First-principles data

trigonal SZn (space group P3m1, #156), -2.4% uniaxial strain along [0001] / PBEsol / volume per atom: 19.0 Å^3/atom [experimental value: unstrained SZn (10-layer polytype, P63mc): volume 19.76 Å³/atom (diffraction)]
tetragonal BaCu2O2 (space group I41/amd, #141) / MACE-MPA-0 (machine-learned potential) / volume per atom: 16.9 Å^3/atom [experimental value: volume 16.48 Å³/atom (diffraction)]
tetragonal BaO6SnSrTi (space group P42/mmc, #131) / PBE (remark: doubtful: the cells may differ in a second way, such as a distortion that only some of them made, so their differences needn't come from the stated change) / volume per atom: 13.5 Å^3/atom
trigonal AsCa2Cl (space group P3m1, #156) / PBE+D3 / volume per atom: 29.8 Å^3/atom
orthorhombic Al4Co2MoTi (space group Pmm2, #25) / PBE / volume per atom: 14.2 Å^3/atom
rhombohedral CoFe3 (space group R-3m, #166) / LDA / volume per atom: 10.5 Å^3/atom
tetragonal B2LiNaO4 (space group I-4, #82), at 3 GPa / PBE / volume per atom: 8.0 Å^3/atom
tetragonal Co2Pd3Si10 (space group I4/mmm, #139) / SevenNet-l3i5 (machine-learned potential) (remark: doubtful: it relaxed to a cell whose proportions differ from the given one's by over 8%) / volume per atom: 14.8 Å^3/atom
monoclinic Pb4SSe2Te (space group Pm, #6) / optB88-vdW / volume per atom: 32.1 Å^3/atom
epsilon-NTi2 (space group P42/mnm, #136) / LDA / volume per atom: 11.8 Å^3/atom [experimental value: volume 12.37 Å³/atom (diffraction)]
rhombohedral Cl4Cs6O (space group R-3c, #167) / PET-OMat-S+D3(BJ) (machine-learned potential) / volume per atom: 38.8 Å^3/atom [experimental value: volume 38.18 Å³/atom (diffraction)]
fluorite-type BaF2 / MS2 / volume per atom: 20.1 Å^3/atom [experimental value: volume 19.86 Å³/atom (diffraction)]
ScNbFe4 (space group P-6m2), at 7.5 GPa / PET-OMat-S (machine-learned potential) / volume per atom: 12.6 Å^3/atom
monoclinic Al2GaInO6 (space group Cm, #8) / SevenNet-0 (machine-learned potential) / volume per atom: 11.3 Å^3/atom
tetragonal C2SiZr (space group P4/mmm, #123) / SevenNet-l3i5 (machine-learned potential) (remark: doubtful: it relaxed to a cell whose proportions differ from the given one's by over 8%) / volume per atom: 11.6 Å^3/atom
rhombohedral C2CdHgO6 (space group R-3, #148) / PBE / volume per atom: 12.5 Å^3/atom
trigonal AlGaP2 (space group P3m1, #156) / PBE / volume per atom: 20.9 Å^3/atom
rhombohedral AlIn3O6 (space group R3, #146), -1.6% biaxial strain in the (11-20) plane / PBE / volume per atom: 11.7 Å^3/atom
monoclinic GeN8Si5 (space group Pm, #6), -2% biaxial strain in the (001) plane / PBEsol / volume per atom: 10.5 Å^3/atom
rhombohedral Co8Nb3Ta (space group R3m, #160), +1.6% uniaxial strain along [0001] / SevenNet-l3i5 (machine-learned potential) / volume per atom: 12.8 Å^3/atom
Ti2MoIrSi4 (space group Pm), -1.5% biaxial strain in the (001) plane / PET-MAD-S 1.6 (machine-learned potential) / volume per atom: 14.1 Å^3/atom
hexagonal SSe3W2 (space group P-6m2, #187), -1% uniaxial strain along [11-20] / PET-MAD-S 1.6+D3(BJ) (machine-learned potential) / volume per atom: 19.9 Å^3/atom
hexagonal Cs3Sb (space group P63/mmc, #194) / PET-OMat-S (machine-learned potential) / volume per atom: 56.2 Å^3/atom
tetragonal Al2Ga4P3Sb3 (space group P-4m2, #115), +1.2% uniaxial strain along [110] / PBE / volume per atom: 25.3 Å^3/atom
tetragonal Ba2O6PbW (space group I4/m, #87) / SevenNet-0 (machine-learned potential) / volume per atom: 16.8 Å^3/atom
tetragonal NbTe4 (space group P4/mcc, #124) / PET-OMAD-S (machine-learned potential) / volume per atom: 28.7 Å^3/atom [experimental value: volume 28.88 Å³/atom (diffraction)]
TaW2N3 (space group P-3m1) / SevenNet-l3i5 (machine-learned potential) / volume per atom: 10.2 Å^3/atom
L12 AlPt3, -0.8% biaxial strain in the (001) plane / MEAM (force field) / volume per atom: 14.4 Å^3/atom
VSnTe4 (space group P3m1), spins alternating (10-10) planes / PBE+D3(BJ) / volume per atom: 27.6 Å^3/atom
MgScGaO4 (space group R3m) / SevenNet-l3i5 (machine-learned potential) / volume per atom: 11.6 Å^3/atom
δ-Ni2Al3 (space group P-3m1) / LDA / volume per atom: 13.0 Å^3/atom
BaBiS2F (space group P4/nmm) / PBE+D3 / volume per atom: 24.9 Å^3/atom